Calculated properties

compound; space group; system; functional; result; expt.
KCdWNbO6; #216; -; PBE; DOS within ~0.2 eV of E_F 0.295 states/eV per atom; -
HfW2TiO8; #47; -2.4% biaxial strain parallel to (010), zero out-of-plane strain; r2SCAN; "mean distance to the closest neighbouring atom 1.970 Å; min. O–1NN distance 1.951 Å; maximum first-shell bond length around oxygen 2.019 Å"; -
Mn3Fe3Cd2; #187; -; r2SCAN; "DOS within ~0.2 eV of E_F 0.678 states/eV per atom; spin polarisation in the vicinity of the Fermi level -42.03 %; maximum atom-resolved spin moment 3.246 μ_B"; -
Pt5Se4; P21/c; -; GFN1-xTB (tight binding); V/N 19.6 Å³/atom; volume = 18.35 Å³/atom (diffraction)
DyPtBi; #216; -0.75% biaxial strain parallel to (001); PBE; total magnetic moment per atom 1.61 μB/atom; -
ordered PbS0.5Se0.5; #99; -; rev-vdW-DF2; E_f -0.60 eV atom⁻¹; -
MnRuAs; #189; +3% biaxial strain parallel to (0001), zero out-of-plane strain; PBEsol; "DOS within ~0.2 eV of E_F 0.461 states/eV per atom; spin polarisation in the vicinity of the Fermi level -55.21 %; maximum atom-resolved spin moment 3.547 μ_B; strain energy 31.41 meV atom⁻¹; avg. in-plane stress (+ = tension) 11.30 GPa"; -
TiSiO4; #186; -; PBE; V/N 20.9 Å³/atom; -